DFT results

formula; symmetry; case; functional; remark; result; experiment
TaLi3O4; I-43m; neutral oxygen-site vacancy (next to 3 Li and 3 Ta), simulation box of 32 atoms; DFT (r2SCAN); -; "calculated widest gap near the Fermi level 2.411 eV; calculated gap between filled and empty levels 1.990 eV"; undoped TaLi3O4 (alloy, Fm-3m): band gap 4.65 eV
InZn3Ag3; P63/m; neutral zinc on the silver site, 28-atom supercell, referenced to the pure elements; hybrid DFT (HSE06); doubtful: it includes the strain energy of another functional's geometry; formation energy 0.20 eV; -
Mo4Ti; R-3m; scandium at the titanium position, 1-in-7 replacement; r2SCAN+SOC; -; density of states within about 0.4 eV of the Fermi level 0.587 states/eV per atom; -
MnZnAsO; P4/nmm; neutral native oxygen interstitial, 32-atom supercell, referenced to the pure elements; WC; doubtful: it includes the strain energy of another functional's geometry; formation energy -0.63 eV; -
Sn4AuPd2; R-3m; (10-11) slab, thickness t = 11.2 Å; DFT (r2SCAN); doubtful; work function 4.40 eV; -
ordered Sr0.75Ca0.25Rh2; Cm; neutral strontium-site vacancy (next to 3 Ca, 12 Rh and 1 Sr), simulation box of 36 atoms; DFT (r2SCAN); -; "mean outward shift of the defect site's first shell of neighbours -0.105 Å; largest shift of a host atom 0.375 Å"; -
Bi2Sr2O7; Imma; arsenic at the bismuth position (site 1 of 2), 1-in-8 replacement; RS-DDH; -; "calculated widest gap near the Fermi level 2.084 eV; calculated gap between filled and empty levels 2.084 eV"; -
AuCo4Sc; F-43m; -; v2-sregTM; -; "density of states within about 0.4 eV of the Fermi level 1.069 states/eV per atom; spin polarisation near the Fermi level -71.13 %; largest spin moment on one atom 1.598 μB"; -